According to HSE12s, the (11-20) face of BaCu₂Si in P6₃/mmc, hexagonal (film thickness 10.3 Å) has a computed band gap of 0.00 eV.
According to HSE12, Zr5TiZn6 in Cmmm has a computed band gap of 0.00 eV.
According to HSE, TeZn in F-43m, cubic has a computed band gap of 2.24 eV. In experiments on TeZn (F-43m), the band gap is 2.2 eV (sphalerite).
At the HSE level, the (10-10) surface of CaAg2Ga in R-3m (6.5 Å film) shows a computed band gap of 0.00 eV.
At the HSE03 level, CuGe₂SrZn in P4/nmm, tetragonal shows a computed band gap of 0.00 eV.
According to HSE, the (100) surface of V7Si in I4/mmm (4.2 Å film) has a computed band gap of 0.00 eV.
At the GGA-PBEsol level, the (10-10) face of Ba₂Sb₂Sr in P-3m1, trigonal (film thickness 9.9 Å) shows a computed band gap of 0.00 eV.
According to r²SCAN, Br₅Cs₂Ni in I4mm, tetragonal has a computed band gap of 0.58 eV.
At the HSE03 level, the (100) face of CoPd₅ in Cmmm, orthorhombic (film thickness 5.7 Å) shows a computed band gap of 0.00 eV.
At the HSE level, Ca₂Rh in Fm-3m, cubic shows a computed band gap of 0.00 eV.
According to HSE, Nb₂O₆Sn in C2/m, monoclinic (remark: doubtful: two programs disagree under PBEsol) has a computed band gap of 2.90 eV. In the lab, Nb2O6Sn (C2/c) shows a band gap of 2.4 eV.
According to HSE, As₄Ga₄InP in Imm2, orthorhombic has a computed band gap of 1.29 eV.
At the HSE level, Bi₄Rh in P4/nbm, tetragonal shows a computed band gap of 0.00 eV. As measured, Bi4Rh (hexagonal) has a band gap of 0 eV (a metal, no gap).
According to r²SCAN+rVV10, Co₂Si₂W in Fmmm, orthorhombic has a computed band gap of 0.00 eV.
According to r²SCAN, the (11-20) face of Co₄Ga₃Mg in R-3m, rhombohedral (film thickness 4.0 Å) has a computed band gap of 0.00 eV.
At the r²SCAN level, a (001) film of Ti4CSb2 (about 14 Å thick (on the ordered crystal's own axes), with V for the outermost Ti) shows a computed band gap of 0.00 eV.